Computed values

HgTe in F-43m, +1.6% uniaxial strain along [110], other dimensions held | Stillinger-Weber (force field) | energy relative to the unstrained cell 1.682 meV/atom | uniaxial stress, positive in tension 0.987 GPa
trigonal Te in P3121, under biaxial strain of +0.5% in the (0001) plane | PET-MAD-S 1.6 (machine-learned potential) | lowest optical phonon at the zone centre (negative if imaginary) 84.10 cm⁻¹
Mg3ZnO4 in R-3m | DFT-PBE | lowest optical phonon at the zone centre (negative if imaginary) 113.8 cm⁻¹
Sb2Pb2O7 in Fd-3m, +2% uniaxial strain along [110], other dimensions held | DFT-PBE (remark: doubtful: the cells may differ in a second way, such as a distortion that only some of them made, so their differences needn't come from the stated change) | density of states within about 0.4 eV of the Fermi level 0.217 states/eV per atom
Mn2Rh2SbIn3 in Pm | RPBE | magnetic moment 0.0 μB per atom
Pb2SnTe4 in Ama2 | AM05 | formation energy -0.2 eV per atom
ordered Si0.5Ge0.5 in R-3m, under biaxial strain of +1% in the (0001) plane | DFT-PBE | lattice constant a 4.006 Å | lattice constant c 19.39 Å | density 3.724 g/cm³ | mean distance to the nearest neighbour 2.430 Å | shortest distance from Si to its first shell of neighbours 2.427 Å | longest distance from Si to its first shell of neighbours 2.433 Å
BaCd2P2 in P-3m1 | DFT-PBE | formation energy -0.6 eV per atom
ordered Hf0.375Zr0.625N in P-6m2, P-6m2 ordered phase, 38% dissimilar pairs | DFT (LDA) | volume 11 Å³ per atom
C14 Laves phase TiFe2 in P63/mmc | DFT-PBEsol | magnetic moment 0.4 μB per atom
MnWO4 in P2/c, spins alternating (001) planes | DFT-HSE06 | magnetic moment 0.0 μB per atom
ordered Sn0.0625Ge0.0625Si0.875 in P-42m | DFT-PBE (remark: without LO-TO splitting) | highest zone-center phonon 483 cm⁻¹
Pb4Zn2SeTe5 in Pm, under biaxial strain of -2.4% in the (010) plane | DFT-PBE | lattice constant a 7.586 Å | lattice constant b 4.521 Å | lattice constant c 12.04 Å | density 6.949 g/cm³ | mean distance to the nearest neighbour 2.840 Å | shortest distance from Zn to its first shell of neighbours 2.589 Å
Ga2CS in R3m | MACE-MPA-0 (machine-learned potential) (remark: without LO-TO splitting) | highest zone-center phonon 457 cm⁻¹
MnFeNi in Imm2, (001) plane strained biaxially by +2.4%, remaining dimensions unchanged | vdW-DF-cx (remark: doubtful) | mean Fermi velocity 2.136 10⁵ m/s
Au2CuSn3 in P63/mcm | rVV10 (remark: doubtful: it includes the strain energy of another functional's geometry) | formation energy -0.1 eV per atom
PdSb3 in Im-3 | DFT-PBE | density of states within about 0.4 eV of the Fermi level 0.479 states/eV per atom
rutile MgF2 in P42/mnm | DFT-r2SCAN | lowest optical phonon at the zone centre (negative if imaginary) 84.40 cm⁻¹ | mean electronic relative permittivity 1.952 | long-wavelength refractive index (mean over directions) 1.397 | birefringence (extraordinary less ordinary index) 0.013; vs experimental value: electronic permittivity = 1.9 (rutile), refractive index = 1.39 (at 500 nm, wavelength approximate), size of the birefringence = 0.012 (single crystal, green light, optically positive)
Ti5Ga4 in P63/mcm, uniaxial strain ε = +1% along [0001] | DFT-r2SCAN | mean transverse strain -0.190 %
VSe2, sheet, +0.5% uniaxial strain along a shortest lattice vector | DFT-PBEsol (remark: not the ground state) | work function 5.0 eV
CuMnS2 in R-3m | MACE-MPA-0 (machine-learned potential) | volume 17 Å³ per atom
α-cristobalite SiO2 in P41212, +1.5% biaxial strain in the (001) plane | DFT-PBEsol | lattice constant a 5.122 Å | lattice constant c 7.079 Å | density 2.149 g/cm³ | mean distance to the nearest neighbour 1.619 Å | shortest distance from Si to its first shell of neighbours 1.619 Å | longest distance from Si to its first shell of neighbours 1.620 Å; vs experimental value: unstrained SiO2 (cristobalite, P41212): density = 2.26 g/cm³ (X-ray density, phase in fly ash sintered at 1200 C, X-ray diffraction); unstrained SiO2 (α-cristobalite, P41212): a = 4.97, c = 6.93 Å (298 K)
ordered SnS1.5Se0.5 in P3m1, under biaxial strain of +1.5% in the (11-20) plane | PBE+D3(BJ) | energy relative to the unstrained cell 2.493 meV/atom | mean in-plane stress, positive in tension 1.133 GPa
Cs3HoBr6 in Fm-3m, pressure: 1.5 GPa | DFT-PBEsol | magnetic moment 0.4 μB per atom
vacancy-ordered double perovskite Cs2SnCl6 in Fm-3m | DFT-PBE | electron effective mass 0.68 electron masses
CdZnSe2 in P3m1 | DFT-PBE | volume 27 Å³ per atom
ordered AlTe0.5Se0.5 in R3m | PET-OMAD-S+D3(BJ) (machine-learned potential) (remark: without LO-TO splitting) | highest zone-center phonon 440 cm⁻¹
TaSbO5 in Pm | HSE06@PBE | calculated band gap 3.0 eV
CrN in I4/mmm, under biaxial strain of -2.4% in the (001) plane | MACE-MPA-0 (machine-learned potential) | volume 8 Å³ per atom; vs experimental value: unstrained CrN (Fm-3m): volume = 8.92 Å³/atom (diffraction)
SrPbSn2O6 in Pmm2 | DFT-PBEsol | lowest optical phonon at the zone centre (negative if imaginary) 48.70 cm⁻¹
ZrMoSiGe in Pmmm, pressure: 12 GPa | DFT (LDA) | density of states within about 0.2 eV of the Fermi level 0.536 states/eV per atom | mean Fermi velocity 5.610 10⁵ m/s
BaSrTi2O6 in P4/mmm, uniaxial strain ε = +1.5% along [001] | DFT-PBE | mean transverse strain -0.365 %